Computed values

1. Y$_2$O$_2$Se (P$\bar{3}$m1), ε = +2% along [0001], all other strain components zero: LAK hole mass (harmonic mean over directions) 0.711 m_e, energy relative to the unstrained cell 4.100 meV/atom, uniaxial stress, positive in tension 3.849 GPa
2. Ni7Ru (Im-3m): DFT-LDA (remark: doubtful) volume 10.5 Å³/atom
3. AsTaF$_8$ (Cmmm): PBE+D3(BJ) volume 15.2 Å³/atom
4. Pd4SnN4 (P-43m): GGA-PBEsol volume 14.1 Å³/atom
5. BaSrTi$_2$O$_6$ (Fm$\bar{3}$m): DFT-LDA (remark: doubtful) hole mass (harmonic mean over directions) 1.148 m_e
6. LaMn2Ge2 (I4/mmm), -1.5% biaxial strain in the (001) plane: GGA-PBE lattice constant a 3.995 Å, lattice constant c 11.32 Å, density 7.244 g/cm³, mean distance to the nearest neighbour 2.583 Å, shortest distance from La to its first shell of neighbours 3.168 Å, longest distance from La to its first shell of neighbours 3.464 Å; vs experiment: unstrained LaMn2Ge2 (I4/mmm): a = 4.19, c = 10.95 Å (single crystal, X-ray diffraction)
7. MgGeV$_2$O$_8$ (Amm2): GGA-PBE (remark: doubtful) mean electron effective mass 1.48 m_e
8. In$_2$Se (I4/mmm): GGA-PBEsol (remark: doubtful; without LO-TO splitting) highest zone-center phonon frequency 107 cm-1